First-principles data

Task: estimate the GFN1-xTB (tight binding) result for WMoS2Se2 [P3m1] (+1.5% biaxial strain in the (0001) plane, other dimensions held).
Answer: directionally averaged hole effective mass (harmonic mean) 0.672 mₑ, E(ε) − E(0) 4.957 meV/atom and average in-plane normal stress (+ tensile, − compressive) 2.796 GPa

Task: estimate the LDA (VWN) result for orthorhombic Mn<sub>2</sub>GeB [Pmn2<sub>1</sub>, no. 31].
Answer: DOS near E<sub>F</sub> (about ±0.2 eV) 0.822 states/eV per atom, DOS spin polarization near E<sub>F</sub> -8.19 % and largest atomic spin magnetic moment 1.617 Bohr magnetons

Q: What does MACE-MPA-0 (machine-learned potential) give for HfNbC2 [Imma]?
A: The V/N is 11.9 Å3/atom.

Q: What does DFT (r2SCAN) give for a sheet of SnPt2Te6?
A: The E<sub>vac</sub> − E<sub>CBM</sub> is 4.39 eV.

Task: estimate the rigid-ion Morse (force field) result for stishovite (silica) [P4<sub>2</sub>/mnm, no. 136].
Answer: bulk modulus 297 GPa
Experiment gives SiO2 (P42/mnm) a bulk modulus of 313 GPa (stishovite).

Task: estimate the RPBE result for hexagonal lithium monoboride [P6<sub>3</sub>/mmc, no. 194] (+6.75% shear strain between [0001] and [1-100]).
Answer: DOS near E<sub>F</sub> (about ±0.2 eV) 0.150 states/eV per atom, mean Fermi velocity ⟨v<sub>F</sub>⟩ 5.645 10⁵ m/s, E(ε) − E(0) 1.334 meV/atom and stress in shear 0.569 GPa

Q: What does hybrid DFT (HSE06) give for CdI2-type iron(II) bromide (remark: doubtful: the run may have ended in a false, metastable or unconverged electronic or spin state)?
A: The largest atomic spin magnetic moment is 3.633 Bohr magnetons.
As measured, it has an ordered moment of 4.4 μB (CdI2-type, for Fe).

Q: What does DFT (LDA) give for Mg2CdO3 [C2/m] (+0.75% biaxial strain in the (100) plane)?
A: The E(ε) − E(0) is 1.132 meV/atom and the average in-plane normal stress (+ tensile, − compressive) is 2.297 GPa.

Task: estimate the DFT (PBE) result for orthorhombic Ta<sub>3</sub>CN<sub>2</sub> [Amm2, no. 38] (+1.5% biaxial strain in the (010) plane) (remark: doubtful: the average over energy may be far from the value at the Fermi level itself, and can even change the other way).
Answer: DOS near E<sub>F</sub> (about ±0.2 eV) 0.220 states/eV per atom

Task: estimate the DFT (r2SCAN) result for tetragonal Fe<sub>2</sub>CoPd [P4/mmm, no. 123].
Answer: total magnetic moment per atom 2.03 μB per atom

Q: What does DFT (LDA) give for tetragonal Ti<sub>2</sub>HgN<sub>2</sub> [P4mm, no. 99]?
A: The V/N is 15.4 Å3/atom.

Task: estimate the PBE+D3(BJ) result for Bi2SSeTe [R3m] (-1% biaxial strain in the (0001) plane).
Answer: out-of-plane strain ε<sub>⊥</sub> for the (0001) orientation 1.098 %

Q: What does DFT (PBEsol) give for alpha′-CoFe (+3% uniaxial strain along [111])?
A: The V/N is 11.1 Å3/atom.
Measurements on unstrained CoFe (Pm-3m) find a volume of 11.66 Å³/atom (diffraction).

Q: What does PBEsol+D3(BJ) give for cubic ordered AlSb<sub>0.25</sub>As<sub>0.75</sub> [P-43m, no. 215] (+3% uniaxial strain along [001], other dimensions held)?
A: The directionally averaged hole effective mass (harmonic mean) is 0.191 mₑ, the E(ε) − E(0) is 6.711 meV/atom and the uniaxial tensile stress (negative in compression) is 3.026 GPa.

Task: estimate the DFT (PBE) result for cubic lanthanum aluminate (-0.5% biaxial strain in the (001) plane).
Answer: calculated minimum vertical band gap 3.584 eV
Experiment gives unstrained LaAlO3 (perovskite, R-3c) a band gap of 5.6 eV.

Task: estimate the MACE-MPA-0 (machine-learned potential) result for monoclinic PbS<sub>2</sub>O<sub>5</sub> [P2<sub>1</sub>/c, no. 14] (remark: doubtful: it relaxed to a cell whose proportions differ from the given one's by over 8%).
Answer: bulk modulus 10 GPa

Q: What does revPBE give for Zr3Si3N8 [P-6] (+1.6% biaxial strain in the (0001) plane)?
A: The calculated energy band gap is 2.14 eV.

Task: estimate the DFT (PBEsol) result for cubic cobalt disulfide [Pa-3, no. 205].
Answer: V/N 13.1 Å3/atom
As measured, CoS2 (Pa-3) has a volume of 14.16 Å³/atom (295 K, diffraction).

Q: What does DFT (PBEsol) give for SrAl2ZrO6 [I-42m]?
A: The calculated energy band gap is 2.85 eV.

Q: What does MACE-MPA-0 (machine-learned potential) give for monoclinic ZrTiGe<sub>2</sub>Si<sub>2</sub> [P2, no. 3] (-1% biaxial strain in the (001) plane)?
A: The E(ε) − E(0) is 2.579 meV/atom and the average in-plane normal stress (+ tensile, − compressive) is -2.632 GPa.

Q: What does DFT (r2SCAN) give for rhombohedral ordered Sc<sub>0.5</sub>In<sub>0.5</sub>N [R-3m, no. 166] (+1.5% uniaxial strain along [0001])?
A: The static relative permittivity is 42.3.

Q: What does hybrid DFT (HSE06) give for trigonal In<sub>4</sub>SbAlN<sub>6</sub> [P3m1, no. 156] (on the lattice of In4GaAlN6)?
A: The calculated energy band gap is 0.00 eV.

Task: estimate the DFT (PBE) result for cubic Ti<sub>6</sub>Ni<sub>7</sub>Ga<sub>16</sub> [Fm-3m, no. 225] (at 1.5 GPa).
Answer: calculated energy band gap 0.00 eV

Task: estimate the DFT (PBE) result for orthorhombic lithium orthotantalate [Pmn2<sub>1</sub>, no. 31] (+0.5% uniaxial strain along [001]) (remark: doubtful).
Answer: directionally averaged hole effective mass (harmonic mean) 3.247 mₑ